Simulation summary

CaMg5Ga2 (Immm), Ge_Ga, 1 in 6 | HSE06 | substitution energy -0.30 eV
Co2ZnSi (110) (Fm-3m), 7.9 Å film | r²SCAN | surface energy 1.87 J m-2
PdAgCu4Sn2 (Pm), neutral Sn-on-Cu antisite (site 1 of 4), 32-atom cell | r2SCAN+SOC | D(E) averaged from about 0.4 eV below to about 0.4 eV above E_F 0.266 states/eV per atom
Ca3SiO (Imma), C_Si, 1 in 6 | PET-OMat-S (machine-learned potential) | substitution energy 3.15 eV
Ru4SbAs3S4 (P1) | PBEsol | electron effective mass 0.69 m0
Ca2Pt4CuSi3 (P-4m2), neutral Cu-on-Pt antisite (site 3 of 3), 30-atom cell | HISS | D(E) averaged from about 0.4 eV below to about 0.4 eV above E_F 0.397 states/eV per atom
Ga7Te10 (R32), Al_Ga (site 1 of 3), 1 in 14 | LDA (remark: doubtful: it includes the strain energy of another functional's geometry) | substitution energy -0.12 eV
BiInO3 (Pnma), Cd_Bi, 1 in 8 | HISS | theoretical widest gap in the density of states around E_F 2.898 eV | theoretical gap between the highest occupied and lowest unoccupied levels 1.377 eV | net spin magnetisation per cell 1 μ_B | largest on-site spin moment 0.220 μ_B
BaB6 (Pm-3m), neutral B_i, 28-atom cell | SG4 | theoretical gap between the highest occupied and lowest unoccupied levels 0.000 eV
AgFeO2, (001)-oriented slab, about 10 Å thick (on the ordered crystal's own axes), with Cu for the outermost Ag | PBEsol | avg. NN distance r_NN 1.907 Å | thickness between the outermost atoms 8.114 Å | substituent–host nearest-neighbor distance in the film 1.942 Å
Ga4N3As (Pmn2_1), neutral v_N (site 2 of 3), 32-atom cell | HSE06 | D(E) averaged from about 0.4 eV below to about 0.4 eV above E_F 0.107 states/eV per atom
Li5CrCl8 (Cmmm), neutral Cl vacancy (next to 5 Li), 28-atom cell | MS1 | net spin magnetisation per cell 7 μ_B | largest on-site spin moment 3.336 μ_B
PtNi3Al4 (I4/mmm), Sn_Al, 1 in 16 | PBEsol | D(E) averaged from about 0.4 eV below to about 0.4 eV above E_F 0.424 states/eV per atom
HfMn8Al3 (P3m1), neutral Hf-on-Al antisite (next to 3 Al, 1 Hf and 12 Mn), 36-atom cell, from the pure elements | PBEsol | formation energy -0.42 eV
Ni2AuIn (P4/mmm), Cu substituting for Au, 1 in 8 | LDA (remark: doubtful: it includes the strain energy of another functional's geometry) | substitution energy 0.34 eV
Ca2Bi2Se5 (P-3m1) | N12-SX | theoretical widest gap in the density of states around E_F 1.559 eV | theoretical gap between the highest occupied and lowest unoccupied levels 1.559 eV
DyAgTe2 (P-421m), (001) surface, 4.7 Å film | HISS | largest on-site spin moment 5.029 μ_B
SrLaPd2As2 (P-3m1) | SevenNet-0 (machine-learned potential) (remark: without LO-TO splitting) | top zone-centre optical mode 162 1/cm
Sc4C3 (I-43d), Fe_Sc, 1 in 16 | TPSS | theoretical gap between the highest occupied and lowest unoccupied levels 0.000 eV
Te2As2S (R-3m) | LDA | average volume per atom 24.5 Å^3/atom
In4S2Se3Te (Pm), 2D sheet, 2 layers | HSE06+D3 | avg. NN distance r_NN 2.567 Å | thickness between the outermost atoms 16.72 Å | mean layer spacing 9.884 Å
Na4LiI5 (010) (Immm), 12.7 Å film | r²SCAN | E_vac − E_CBM 1.67 eV
CdHg2ZnS4 (P3m1), (11-20) surface, 4.0 Å film | HSEsol | theoretical min. direct gap 2.756 eV
SrAlSiH (11-20) (P3m1), 4.2 Å film | GW (G0W0@r2SCAN) | theoretical band gap 1.82 eV [lab value: bulk SrAlSiH (P3m1): band gap = 0.63 eV (powder, optical absorption)]
Mo3Sb (Pm-3n) | r²SCAN | E_form 0.11 eV atom⁻¹
Pt2In3 (P-3m1), Ta_In (6-fold site), 1 in 18 | SCAN+rVV10 (remark: doubtful: it includes the strain energy of another functional's geometry) | substitution energy 0.86 eV
In8N3As5 (I-4m2), Si_As (site 1 of 2), 1 in 10 | PBEsol | substitution energy 1.21 eV
Pd2AuBi (110) (Fm-3m), 9.3 Å film | HISS | theoretical band gap 0.00 eV
Ga3N2P (10-10) (P31m), 15.3 Å film | PBEsol | valence band maximum below the vacuum level 5.42 eV
Mn2Pd3 (I4/mmm) | HSE06 (remark: not the ground state) | D(E) averaged from about 0.4 eV below to about 0.4 eV above E_F 0.271 states/eV per atom | spin polarization near E_F -17.96 % | largest on-site spin moment 4.412 μ_B [lab value: Mn0.80Pd1.20 (alloy, CuAuI type, P4/mmm): ordered moment = 4.2 μB (for Mn, 298 K, neutron diffraction)]
Sc5MoN6 (C2/m), F_N (site 2 of 2), 1 in 18 | PBEsol | substitution energy -1.49 eV
Cs2PtBi2 (Cmcm) | r²SCAN | theoretical band gap 0.70 eV